Zr4AsSe5 in C2/m, No. 12 was studied in PBEsol, where its Debye temperature from elastic constants equals 304.0 K.
ThBi in P63/mmc, No. 194 was studied in r²SCAN+SOC, where its Debye temperature from elastic constants equals 165.5 K.
Within r2SCAN, Ga2Si2S7 in C2/m, No. 12 is found to have a Debye temperature from elastic constants of 326.1 K.
Within r2SCAN, RhPd3 in Pmmn, No. 59 (using the RhNi3 cell parameters) is found to have a Debye temperature from elastic constants of 434.1 K.
Within PET-OMat-S (machine-learned potential), Sn3GeSi8 in Cm is found to have a Debye temperature from elastic constants of 317.1 K.
La2Au2AlInGa4 in Pmm2, No. 25 was studied in r2SCAN, where its Debye temperature from elastic constants equals 271.0 K.
VPO5 in P4/nmm (started as P4/n) was studied in PBEsol, where its Debye temperature from elastic constants equals 463.4 K.
K6H2ClF3 in Cm was studied in PBEsol, where its Debye temperature from elastic constants equals 292.8 K.
Within PET-MAD-S 1.6 (machine-learned potential), In5GaSb6 in C222, No. 21 is found to have a Debye temperature from elastic constants of 202.7 K.
Al2Se3S2 in Cm, No. 8 (using the Ga2Se3S2 cell parameters) was studied in PBEsol, where its Debye temperature from elastic constants equals 291.7 K and its reciprocal of the direction-averaged inverse hole effective mass equals 2.642 m0.
Within PBEsol, TiW5 in C2/m, No. 12 is found to have a Debye temperature from elastic constants of 364.9 K.
Within LDA, La2Se2HF in P-6m2, No. 187 is found to have a Debye temperature from elastic constants of 350.8 K.
Ag2TeS in Cmc21, No. 36 was studied in PBEsol, where its Debye temperature from elastic constants equals 159.3 K.
V3Ge in Cmcm, No. 63 was studied in PBEsol, where its Debye temperature from elastic constants equals 471.3 K. As measured, V3Ge (Pm-3n) has a Debye temperature of 430 K (calorimetric, T³ term of the low-temperature heat capacity).
Na2InAlS4 in I-4, No. 82 was studied in PBEsol, where its Debye temperature from elastic constants equals 228.0 K.
Pd8AgAu in P2/m, No. 10 (using the Cu8AgAu cell parameters) was studied in PBEsol, where its Debye temperature from elastic constants equals 369.6 K.